monoclinic W$_2$V$_2$S$_7$Se (space group Pm), antimony-on-vanadium substitution (next to 6 S), 1 out of 4
functional: PBE+D3(BJ)
density of states within about 0.4 eV of the Fermi level: 0.407 states/eV per atom

monoclinic GeSi$_2$N$_4$ (space group P2$_1$/m), bismuth-on-silicon substitution (site 1 of 2), 1 out of 8
functional: DFT (PBEsol)
lattice constant a: 7.844 Å
lattice constant b: 3.043 Å
lattice constant c: 7.791 Å
mean distance from the doped site to its 4 nearest neighbours: 2.111 Å
change in volume per atom: 5.635 %

orthorhombic Cs$_2$SnBr$_3$I$_3$ (space group Fmm2)
functional: PBE+D3(BJ)
remark: doubtful: it includes the strain energy of another functional's geometry
formation energy: -1.39 eV/atom

monoclinic BaTiO$_3$ (space group Pm)
functional: DFT (PBEsol)
lattice constant a: 3.968 Å
lattice constant b: 3.968 Å
lattice constant c: 4.069 Å

rhombohedral ordered SnSe$_{0.5}$Te$_{0.5}$ (space group R$\bar{3}$m), (11$\bar{2}$0) surface plane, 4.3-Å-thick slab
functional: DFT (PBEsol)
surface energy: 0.26 J/m2

trigonal Te (space group P3$_2$21), neutral oxygen interstitial, 27 atoms per supercell
functional: rev-vdW-DF2
largest shift of a host atom: 0.422 Å

monoclinic Ti$_2$GeO$_6$ (space group C2)
functional: MACE-MPA-0 (machine-learned potential)
remark: doubtful: the cell and its end members may not have kept one structure
energy of mixing from TiO2 and GeO2 in the P3221 structure: -7.790 meV/atom

trigonal Mg$_2$CdZnO$_4$ (space group P3m1), (11$\bar{2}$0) surface plane, 6.6-Å-thick slab
functional: DFT (PBE)
remark: doubtful: it includes the strain energy of another functional's geometry
surface energy: 1.14 J/m2

ilmenite-type LiNbO3 (space group R-3), (0001) surface, 9.4 Å film
functional: DFT (PBEsol)
mean distance to the nearest neighbour: 1.913 Å
distance between the film's outermost nuclei: 7.697 Å
shortest distance between two atoms: 1.879 Å

rhombohedral Mg$_2$InGa$_3$O$_8$ (space group R$\bar{3}$m), neutral magnesium vacancy, pure-element reservoirs, 28-atom supercell
functional: DFT (PBEsol)
formation energy: 8.87 eV

WTe2 (space group Pmn21), sheet, 3 layers
functional: optB88-vdW
remark: doubtful: the result may have an error that comes from the set-up or the analysis
work function: 4.50 eV
experiment: WTe2 (Pmn21): work function 4.9 eV ((001) face, laser ARPES)

Ti7Nb3Si6 (space group P-62m), Sc substituting for Ti (15-fold site), 1 in 14
functional: DFT (r2SCAN)
lattice constant a: 7.490 Å
lattice constant c: 5.129 Å
mean distance from the doped site to its 15 nearest neighbours: 3.052 Å
change in volume per atom: 1.105 %

rhombohedral In$_4$Al$_4$As$_3$PSb$_4$ (space group R3m)
functional: DFT (r2SCAN)
remark: doubtful: it includes the strain energy of another functional's geometry
energy of mixing from InAlAsSb and InAlPSb in the R3m structure: 1.056 meV/atom

WP2 (space group C2/m), (100) surface, 3.7 Å film
functional: DFT (PBEsol)
work function: 4.76 eV

Ag2InGaSe4 (space group I-4), neutral Se vacancy, 32-atom cell, from the pure elements
functional: PET-OMat-S+D3(BJ) (machine-learned potential)
formation energy: 2.08 eV

tetragonal TaZrN (space group P4/nmm)
functional: DFT (PBEsol)
volume: 14.5 Å³/atom

trigonal MgSiAs$_2$ (space group P3m1), (11$\bar{2}$0) surface plane, 10.1-Å-thick slab
functional: PBEsol+D3(BJ)
electron affinity: 4.30 eV

In, (0001)-cut slab, roughly 8 Å in thickness, outermost In sites occupied by Al
functional: DFT (PBEsol)
density of states within about 0.2 eV of the Fermi level: 0.474 states/eV per atom

cubic Pd$_3$In (space group Pm$\bar{3}$m)
functional: DFT (PBE)
remark: doubtful
density of states within about 0.4 eV of the Fermi level: 0.644 states/eV per atom

rutile MgF2 (space group P42/mnm), (001) surface, 13.7 Å film
functional: DFT (r2SCAN)
ionization potential: 8.27 eV

YMn6SnSi3Ge2 (space group P-6m2, No. 187)
functional: DFT (PBEsol)
remark: doubtful: it includes the strain energy of another functional's geometry
energy of mixing from YMn6Sn4Ge2 and YMn6Si4Ge2 in the P6/mmm structure: 51.04 meV/atom

monoclinic MoGeSi (space group P2$_1$/m)
functional: DFT (PBE)
lattice constant a: 6.239 Å
lattice constant b: 3.410 Å
lattice constant c: 8.545 Å
density: 7.186 g/cm³
mean distance to the nearest neighbour: 2.552 Å
β of the conventional cell: 90.20 °

monoclinic SnPtSe$_4$ (space group P2/m), two-dimensional crystal, 1 layer thick
functional: rVV10
ionization potential: 5.60 eV

trigonal ordered Cd$_{0.5}$Hg$_{0.5}$Te (space group P3m1)
functional: Stillinger-Weber (force field)
volume: 33.8 Å³/atom

InP
functional: PBE+D4
bulk modulus: 66 GPa
experiment: bulk modulus 71 GPa (from measured elastic constants)

monoclinic TlInP$_2$S$_7$ (space group C2), neutral sulfur vacancy (site 2 of 4), 33 atoms per supercell
functional: DFT (PBE)
largest shift of a host atom: 1.061 Å

rhombohedral Li$_2$TaNbO$_6$ (space group R3), hafnium-on-tantalum substitution, 1 out of 4
functional: DFT (PBEsol)
net spin moment of the cell: 1 μB
largest spin moment on one atom: 0.098 μB

wolframite-type ScTaO$_4$, (001) surface plane, 5.1-Å-thick slab
functional: MACE-MPA-0 (machine-learned potential)
surface energy: 1.08 J/m2

Ag (space group Fm-3m), (001) surface, 4.1 Å film
functional: DFT (LDA)
density of states within about 0.2 eV of the Fermi level: 0.327 states/eV per atom

ferruccite (NaBF$_4$), (001) surface plane, 10.4-Å-thick slab
functional: PBE+D3(BJ)
remark: doubtful: it includes the strain energy of another functional's geometry
surface energy: 0.22 J/m2

trigonal InAlPAs (space group P3m1), (11$\bar{2}$0) surface plane, 6.2-Å-thick slab
functional: DFT (PBE)
surface energy: 0.57 J/m2

spinel CdGa$_2$O$_4$, neutral gallium vacancy, 28 atoms per supercell
functional: DFT (PBEsol)
mean outward shift of the defect site's first shell of neighbours: 0.244 Å
largest shift of a host atom: 0.282 Å